Simulation summary

TiAuAl (Immm) / MACE-MPA-0 (machine-learned potential) / mean atomic volume 16.5 A^3/atom
Ta2Co (I4/mcm), +1% biaxial strain in the (110) plane / r2SCAN meta-GGA / energy relative to the unstrained structure 2.958 meV per atom / avg. in-plane stress (+ = tension) 2.862 GPa
Al4P2AsSb (Pmm2) / PET-MAD-S 1.6 (machine-learned potential) / mean atomic volume 23.2 A^3/atom
V2FePd5 (I4/mmm), on the lattice of Co2FePd5 / SevenNet-0 (machine-learned potential) (remark: without LO-TO splitting) / highest phonon wavenumber at q = 0 (without LO–TO splitting) 255 cm^-1
ZrPt2SSe5 (P3m1) / optB88-vdW / lowest optical-branch frequency at the BZ center (negative for an imaginary mode) 24.50 cm^-1
La2WN4 (Fddd) / DFT (PBEsol) / mean atomic volume 16.6 A^3/atom
In3RhGa2 (Immm), on the lattice of Mg3RhGa2 / MACE-MPA-0 (machine-learned potential) (remark: doubtful: it relaxed to a cell whose proportions differ from the given one's by over 8%) / lowest optical-branch frequency at the BZ center (negative for an imaginary mode) 52.83 cm^-1
Fr2CsI3Cl6 (C2/m) / r2SCAN meta-GGA / mean bond length at the Fr site for 8-fold coordination 3.733 Å / mean bond length at the Cs site for 8-fold coordination 3.703 Å
MgTe (Fm-3m), at 1 GPa / DFT (PBEsol) / average ε∞ 9.100 / average κL at 300 K 6.661 W/(m K) / κl,avg (300 K, no isotope scattering) 6.821 W/(m K) / polarization-averaged long-wavelength refractive index 3.017 / birefringence Δn (ne − no) 0.000
CaLaAgSeTe2 (Cmcm), on the lattice of SrLaAgSeTe2 / HSE06 hybrid DFT (remark: without LO-TO splitting) / highest phonon wavenumber at q = 0 (without LO–TO splitting) 155 cm^-1
Zn2PbO4 (Fd-3m) / HSE12 / K0 162 GPa
In3Ga3As2Sb4 (Pmm2) / PET-OMAD-S (machine-learned potential) / K0 48 GPa
GaAl2N3 (I4/mmm) / HSE06 hybrid DFT / theoretical minimum direct band gap 5.027 eV; vs observed: GaAl2N3 (alloy, P63mc): band gap 4.87 eV (film, optical transmittance and reflectance)
CoPt7 (Fm-3m) / SOGGA / ΔHf -0.03 eV atom⁻¹
ScCo2Sn (Fm-3m) / r2SCAN meta-GGA / net spin moment 0.29 Bohr magnetons per atom; vs observed: saturation moment per atom 0.255 μB (at 4.2 or 5 K)
In6NP5 (Pmm2) / DFT-LDA (remark: doubtful: it includes the strain energy of another functional's geometry) / ΔHf -0.15 eV atom⁻¹
Cu2NiSiO4 (P2/m), -1.6% uniaxial strain along [001] / MACE-MPA-0 (machine-learned potential) / mean atomic volume 10.5 A^3/atom
NiPt2Pd (P4/mmm) / r2SCAN meta-GGA / mean atomic volume 14.1 A^3/atom
MgHfN2 (I41/amd) / HSE06 hybrid DFT / theoretical band-gap energy 1.80 eV
GaAlN2 (R3m), +3.6% biaxial strain in the (0001) plane, other dimensions held / DD-r2SCANH / theoretical minimum direct band gap 3.874 eV
ZrCoNiZn (F-43m), +1% uniaxial strain along [111], other dimensions held / DFT (PBEsol) / lowest optical-branch frequency at the BZ center (negative for an imaginary mode) 151.2 cm^-1
Sr3BiO (Pm-3m) / DFT (PBEsol) / K0 42 GPa
Nb4C2SiSn (P-6m2), on the lattice of Hf4C2SiSn / r2SCAN meta-GGA / ρ(300 K) 42.7 μΩ·cm
Be2AuGaSe4 (I-42m) / DFT (PBEsol) / average electron effective mass 0.13 m0